{"formula": "Zn2(O2)F4", "sg": "C2/m", "xc": "r2SCAN+rVV10", "gap slope with pressure [meV/GPa]": -36.2, "calculated gap slope with log volume [eV]": 0.49, "calculated least direct gap slope with log volume [eV]": 0.47, "log moment slope with log volume": 0.01, "hydrostatic bulk modulus [GPa]": 13.6}
{"formula": "orthorhombic CuHgSeBr", "sg": "Pmma", "xc": "r2SCAN+rVV10", "gap slope with pressure [meV/GPa]": 65.1, "calculated gap slope with log volume [eV]": -2.38, "calculated least direct gap slope with log volume [eV]": -2.38, "hydrostatic bulk modulus [GPa]": 36.6}
{"formula": "monoclinic Y2AgP2O", "sg": "C2/m", "xc": "r²SCAN", "gap slope with pressure [meV/GPa]": -40.6, "calculated gap slope with log volume [eV]": 3.71, "hydrostatic bulk modulus [GPa]": 91.4}
{"formula": "monoclinic C4H2KN5O6", "sg": "P21/c", "xc": "r2SCAN+rVV10", "gap slope with pressure [meV/GPa]": -105, "calculated gap slope with log volume [eV]": 1.98, "calculated least direct gap slope with log volume [eV]": 1.56, "hydrostatic bulk modulus [GPa]": 18.9}
{"formula": "monoclinic Eu2GeSe4", "sg": "P21", "xc": "r2SCAN+rVV10", "gap slope with pressure [meV/GPa]": 9.7, "calculated gap slope with log volume [eV]": -0.35, "calculated least direct gap slope with log volume [eV]": -0.39, "log moment slope with log volume": 0.01, "hydrostatic bulk modulus [GPa]": 36.1}
{"formula": "monoclinic Pb3(IO3)2Cl4", "sg": "C2/c", "xc": "r²SCAN", "gap slope with pressure [meV/GPa]": -98.6, "calculated gap slope with log volume [eV]": 2.78, "calculated least direct gap slope with log volume [eV]": 2.83, "hydrostatic bulk modulus [GPa]": 28.2}
{"formula": "rhombohedral Ba3Al3As5", "sg": "R-3c", "xc": "r2SCAN+rVV10", "gap slope with pressure [meV/GPa]": -26.7, "calculated gap slope with log volume [eV]": 1.07, "calculated least direct gap slope with log volume [eV]": 0.82, "hydrostatic bulk modulus [GPa]": 40.2}
{"formula": "monoclinic Ge5Te4Se", "sg": "C2/m", "xc": "r2SCAN+rVV10", "gap slope with pressure [meV/GPa]": -76.0, "calculated gap slope with log volume [eV]": 4.30, "calculated least direct gap slope with log volume [eV]": 4.30, "hydrostatic bulk modulus [GPa]": 56.6, "lab value": "Ge5Te4Se (alloy, R3m): bulk modulus = 45 GPa (synchrotron powder XRD in a diamond anvil cell)"}
{"formula": "hexagonal Li3Ta7O19", "sg": "P63/m", "xc": "r²SCAN", "gap slope with pressure [meV/GPa]": 17.0, "calculated gap slope with log volume [eV]": -3.40, "calculated least direct gap slope with log volume [eV]": -4.72, "hydrostatic bulk modulus [GPa]": 201}
{"formula": "trigonal Ba3CaCo2O8", "sg": "P-3m1", "xc": "r2SCAN+U", "gap slope with pressure [meV/GPa]": -10.7, "calculated gap slope with log volume [eV]": 0.84, "calculated least direct gap slope with log volume [eV]": 0.56, "log moment slope with log volume": 0.06, "hydrostatic bulk modulus [GPa]": 79.0}
{"formula": "monoclinic C9H13NO6S", "sg": "P21", "xc": "r2SCAN+rVV10", "gap slope with pressure [meV/GPa]": -48.7, "calculated gap slope with log volume [eV]": 1.02, "calculated least direct gap slope with log volume [eV]": 0.95, "hydrostatic bulk modulus [GPa]": 20.9}
{"formula": "monoclinic AgSbSO2F6", "sg": "P21/c", "xc": "r²SCAN", "gap slope with pressure [meV/GPa]": -108, "calculated gap slope with log volume [eV]": 2.06, "calculated least direct gap slope with log volume [eV]": 2.06, "hydrostatic bulk modulus [GPa]": 19.1}
{"formula": "SnV3O8", "sg": "Cm", "xc": "r2SCAN+U", "gap slope with pressure [meV/GPa]": -13.6, "calculated gap slope with log volume [eV]": 2.23, "log moment slope with log volume": 0.44, "hydrostatic bulk modulus [GPa]": 164}
{"formula": "orthorhombic In5As3Se3", "sg": "Pmm2", "xc": "r2SCAN+rVV10", "gap slope with pressure [meV/GPa]": 44.5, "calculated gap slope with log volume [eV]": -1.71, "calculated least direct gap slope with log volume [eV]": -1.72, "hydrostatic bulk modulus [GPa]": 38.4}
{"formula": "monoclinic LiBS2O8", "sg": "Pc", "xc": "r²SCAN", "gap slope with pressure [meV/GPa]": 42.9, "calculated gap slope with log volume [eV]": -1.34, "calculated least direct gap slope with log volume [eV]": -1.49, "hydrostatic bulk modulus [GPa]": 31.2}
{"formula": "tetragonal Ga(NO2)(NO3)4", "sg": "I-4", "xc": "r2SCAN+rVV10", "gap slope with pressure [meV/GPa]": 166, "calculated gap slope with log volume [eV]": -2.53, "calculated least direct gap slope with log volume [eV]": -2.58, "hydrostatic bulk modulus [GPa]": 15.2}
{"formula": "monoclinic MgCrF4", "sg": "C2/c", "xc": "r2SCAN+U", "gap slope with pressure [meV/GPa]": -34.9, "calculated gap slope with log volume [eV]": 1.86, "calculated least direct gap slope with log volume [eV]": 1.85, "log moment slope with log volume": 0.04, "hydrostatic bulk modulus [GPa]": 53.3}
{"formula": "monoclinic NaFe3(SO4)2(OH)6", "sg": "C2", "xc": "r2SCAN+U", "gap slope with pressure [meV/GPa]": -20.4, "calculated gap slope with log volume [eV]": 1.14, "calculated least direct gap slope with log volume [eV]": 1.15, "log moment slope with log volume": 0.03, "hydrostatic bulk modulus [GPa]": 55.6}
{"formula": "monoclinic Sr3PdIrO6", "sg": "C2/c", "xc": "r²SCAN", "gap slope with pressure [meV/GPa]": -1.9, "calculated gap slope with log volume [eV]": 0.21, "calculated least direct gap slope with log volume [eV]": 0.21, "log moment slope with log volume": 0.18, "hydrostatic bulk modulus [GPa]": 110}
{"formula": "sperrylite (platinum diarsenide)", "xc": "r²SCAN", "gap slope with pressure [meV/GPa]": 31.0, "calculated gap slope with log volume [eV]": -4.73, "calculated least direct gap slope with log volume [eV]": -6.11, "hydrostatic bulk modulus [GPa]": 153, "lab value": "bulk modulus = 224 GPa (cubic pyrite, powder, synchrotron X-ray diffraction in diamond anvil cell)"}
{"formula": "In2Te3", "sg": "Cc", "xc": "r2SCAN+rVV10", "gap slope with pressure [meV/GPa]": 35.1, "calculated gap slope with log volume [eV]": -0.84, "calculated least direct gap slope with log volume [eV]": -0.84, "hydrostatic bulk modulus [GPa]": 24.0}
{"formula": "triclinic KAlSi3O8", "sg": "P-1", "xc": "r²SCAN", "gap slope with pressure [meV/GPa]": 52.4, "calculated gap slope with log volume [eV]": -3.10, "calculated least direct gap slope with log volume [eV]": -3.29, "hydrostatic bulk modulus [GPa]": 59.2, "lab value": "bulk modulus = 55 GPa (microcline, ultrasonic)"}
{"formula": "orthorhombic Rb2CuTaS4", "sg": "Fddd", "xc": "r2SCAN+rVV10", "gap slope with pressure [meV/GPa]": 4.6, "calculated gap slope with log volume [eV]": -0.10, "calculated least direct gap slope with log volume [eV]": -0.30, "hydrostatic bulk modulus [GPa]": 21.0}
{"formula": "C22H18Cu4I4N4S2", "sg": "P-1", "xc": "r2SCAN+rVV10", "gap slope with pressure [meV/GPa]": -38.1, "calculated gap slope with log volume [eV]": 0.43, "calculated least direct gap slope with log volume [eV]": 0.35, "hydrostatic bulk modulus [GPa]": 11.3}
{"formula": "orthorhombic potassium octafluororhenate(VI)", "sg": "Pnma", "xc": "r²SCAN", "gap slope with pressure [meV/GPa]": -12.0, "calculated gap slope with log volume [eV]": 0.32, "calculated least direct gap slope with log volume [eV]": 0.10, "log moment slope with log volume": 0.02, "hydrostatic bulk modulus [GPa]": 27.1}
{"formula": "C6H13ClN2", "sg": "Cmc21", "xc": "r2SCAN+rVV10", "gap slope with pressure [meV/GPa]": -2.4, "calculated gap slope with log volume [eV]": 0.03, "calculated least direct gap slope with log volume [eV]": 0.00, "hydrostatic bulk modulus [GPa]": 13.2}
{"formula": "HfTiSnO6", "sg": "P42nm", "xc": "r²SCAN", "gap slope with pressure [meV/GPa]": 14.6, "calculated gap slope with log volume [eV]": -3.20, "calculated least direct gap slope with log volume [eV]": -3.20, "hydrostatic bulk modulus [GPa]": 219}
{"formula": "rhombohedral Sr5Ca3Te8", "sg": "R-3m", "xc": "r2SCAN+rVV10", "gap slope with pressure [meV/GPa]": -68.2, "calculated gap slope with log volume [eV]": 2.62, "calculated least direct gap slope with log volume [eV]": 2.62, "hydrostatic bulk modulus [GPa]": 38.4}
{"formula": "monoclinic Na4CoO3", "sg": "Cc", "xc": "r2SCAN+U", "gap slope with pressure [meV/GPa]": 53.7, "calculated gap slope with log volume [eV]": -2.74, "calculated least direct gap slope with log volume [eV]": -2.65, "log moment slope with log volume": 0.01, "hydrostatic bulk modulus [GPa]": 50.9}
{"formula": "MgCr2Te4", "sg": "Fd-3m", "xc": "r2SCAN+rVV10", "gap slope with pressure [meV/GPa]": -6.8, "calculated gap slope with log volume [eV]": 0.37, "calculated least direct gap slope with log volume [eV]": -1.91, "log moment slope with log volume": 0.57, "hydrostatic bulk modulus [GPa]": 54.8}
{"formula": "orthorhombic C2H6N4O4PRb", "sg": "Fdd2", "xc": "r2SCAN+rVV10", "gap slope with pressure [meV/GPa]": -11.6, "calculated gap slope with log volume [eV]": 0.35, "calculated least direct gap slope with log volume [eV]": 0.27, "hydrostatic bulk modulus [GPa]": 30.3}
{"formula": "BaLuCo4O7", "sg": "Pna21", "xc": "r2SCAN+U", "gap slope with pressure [meV/GPa]": -11.9, "calculated gap slope with log volume [eV]": 1.51, "calculated least direct gap slope with log volume [eV]": 1.38, "log moment slope with log volume": 0.16, "hydrostatic bulk modulus [GPa]": 128}